Simulation summary

With GFN1-xTB (tight binding), we obtain for trigonal ordered Ge$_{0.75}$Si$_{0.25}$ in P3m1 a cell volume per atom of 23.7 Å3/atom.

With GGA-PBE, we obtain for cubic InCuPtSn in F$\bar{4}$3m a cell volume per atom of 19.1 Å3/atom.

Calculations on tetragonal AuCl (aurous chloride) in I4/mmm with optB88-vdW yield a cell volume per atom of 21.8 Å3/atom.

With r²SCAN, we obtain for monoclinic GeSb$_2$S$_2$Te$_2$ in Cm a cell volume per atom of 30.7 Å3/atom.

Calculations on orthorhombic TiMo in Cmmm with rVV10 yield a cell volume per atom of 16.2 Å3/atom.

Calculations on orthorhombic ordered Ge$_{0.25}$Si$_{0.75}$O$_2$ in Cmmm with GGA-PBE yield a cell volume per atom of 8.4 Å3/atom.

Calculations on cotunnite-type calcium difluoride with PET-OMAD-S (machine-learned potential) yield a cell volume per atom of 12.2 Å3/atom. As measured, CaF2 (Fm-3m) has a volume of 13.59 Å³/atom (diffraction).

With PET-OMat-S (machine-learned potential), we obtain for tetragonal CuNi in P4/nmm a cell volume per atom of 11.2 Å3/atom.

Calculations on monoclinic HfPtS$_4$ in P2/m with MACE-MPA-0+D3(BJ) (machine-learned potential) yield a cell volume per atom of 19.9 Å3/atom.

Calculations on trigonal ordered Sn$_{0.5}$Ge$_{0.25}$Si$_{0.25}$ in P3m1 ((0001) in-plane biaxial strain of +1.5%) with GGA-PBEsol yield a cell volume per atom of 28.3 Å3/atom.

With GGA-PBEsol, we obtain for tetragonal ordered Zr$_{0.5}$Hf$_{0.5}$O$_2$ in I$\bar{4}$m2 ((001) in-plane biaxial strain of +1.5%) a cell volume per atom of 14.2 Å3/atom.

With GGA-PBEsol, we obtain for anduoite (ruthenium diarsenide) (-0.75% [010] uniaxial strain) a cell volume per atom of 16.5 Å3/atom. In the lab, unstrained RuAs2 (Pnnm) shows a volume of 16.61 Å³/atom (diffraction).

Calculations on tetragonal Ba$_2$GaSbO$_6$ in P4/mmm with PET-OMAD-S (machine-learned potential) yield a cell volume per atom of 13.3 Å3/atom.

Calculations on rhombohedral Al$_3$Ni$_2$ in R$\bar{3}$m (-1% [0001] uniaxial strain) with EAM (force field) yield a cell volume per atom of 13.4 Å3/atom.

With PBE+U, we obtain for Ni2K2RbF7 in I4/mmm a cell volume per atom of 15.0 Å3/atom.

Calculations on tetragonal perovskite monostrontium ruthenate in I4/mcm ((110) in-plane biaxial strain of +1.5%) with MACE-MPA-0 (machine-learned potential) yield a cell volume per atom of 12.7 Å3/atom. Experimentally, unstrained SrRuO3 (Pnma) has a volume of 12.08 Å³/atom (diffraction).